Computed values

Crystal  Symmetry  Case  Theory  Remark  Magnetization M [μB/atom]  expt.
CuCrS2 (copper chromium disulfide)  R3m, No. 160  +2% biaxial strain parallel to (0001)  LDA  -  0.75  -
IrCo2Al  P4/mmm, No. 123  -  r²SCAN  -  0.87  -
LiInV2O7  C2  -  PBE+U  -  0.00  -
Hf2TaTiO8  Pmm2, No. 25  -  LDA  -  0.06  -
CrSiTe3  -  sheet, +1% biaxial strain in its plane  PBE  -  0.60  -
Zn2Mn3O8  C2/m, No. 12  -  WC  -  0.69  -
Mn2SbBi  P-6m2  -  PBE  -  1.69  -
MnFeTi2O6  R3, No. 146  -  WC  -  0.10  -
L11 NiCu  R-3m, No. 166  -3.6% (0001) biaxial strain, out-of-plane dimension fixed  r²SCAN  doubtful  0.13  -
RbLaMn4As4  C2/m, No. 12  strained +2.25% in shear between [010] and [001]  PBE  -  0.00  -
LiFeS2O8  C2/m, No. 12  -  mBJ  -  0.42  -
CoCu2Al  P4mm, No. 99  -  WC  -  0.05  -
FeCl3 (ferric chloride)  Pm-3m, No. 221  at 8 gigapascals  PBEsol  -  0.00  -
rhombohedral lithium nickel oxide  -  -  HSE03  -  0.25  -
CuFe  P-6m2  -3% biaxial strain in the (10-10) plane, other dimensions held  PBE  -  1.18  unstrained CuFe (alloy, Fm-3m): saturation moment per atom = 1.162 μB (0 K, saturation magnetization)
Mo3Fe3Al2C2  P-4m2  -  LAK  -  0.78  -
ZrVS4  P-6m2, No. 187  -  r²SCAN  -  0.17  -
MnNi3Al2  P4/mmm, No. 123  under uniaxial strain of -2.25% in the [100] direction, other dimensions fixed  LDA  -  0.68  -
HgFe2S4  Fd-3m, No. 227  -  LDA  -  0.26  -
LiCu2F5  Cmcm, No. 63  -  HSE06  -  0.25  -
Eu2Au2Pb  P4/mbm, No. 127  -  PBE+U  -  2.88  -
Re2Co4TlGa  R-3m, No. 166  -  r²SCAN  not the ground state  0.72  -
LaVGe4  F222, No. 22  -  WC  -  0.12  -
Cu2SiO4  I41/amd, No. 141  +1.6% biaxial strain parallel to (001)  LDA  -  0.00  -
alpha-iron  -  under uniaxial strain of +2.25% in the [110] direction, other dimensions fixed  PBEsol  -  2.18  unstrained Fe (bcc, Im-3m): saturation moment per atom = 2.2 μB
K2IrF6 (potassium hexafluoroiridate(IV))  P-3m1, No. 164  -  optB88-vdW  -  0.11  -
V3Mn3Sn2  Amm2  -  PBEsol  -  0.36  -
VMn2BAs  Cmcm  -  PBE  -  0.88  -
TiRuCoNi  F-43m, No. 216  -  LDA (VWN)  -  0.65  -
Be3CoO4  Amm2, No. 38  -  PBE  not the ground state  0.38  -
Mn3Co3Ni4  P4mm, No. 99  -  WC  -  1.12  -
pyrophanite (MnTiO3)  R-3  +2% uniaxial strain along [0001]  PBE+U  -  0.00  -